Benchmark for PrSn3 (Pm-3m)

### Formation energy
| source | value | notes |
|---|---|---|
| experiment | -55.94 kcal/mol, or -0.6064 eV/atom | formation enthalpy, AuCu3 type, 298 K, DTA |
| r2SCAN+rVV10 | -0.543 eV/atom | calculated |
| PBEsol | -0.56 eV/atom | calculated |
| r2SCAN | -0.487 eV/atom | calculated |
| PBE | -0.498 eV/atom | calculated |
| LDA | -0.564 eV/atom | calculated |

### Volume
| source | value | notes |
|---|---|---|
| experiment | 26.37 Å³/atom | diffraction |
| experiment | 26.22 Å³/atom | diffraction |
| r2SCAN+rVV10 | 26.85 Å³/atom | calculated |
| PBEsol | 26.29 Å³/atom | calculated |
| LDA | 25.59 Å³/atom | calculated |
| PBE | 27.7 Å³/atom | calculated |
| r2SCAN | 27.3 Å³/atom | calculated |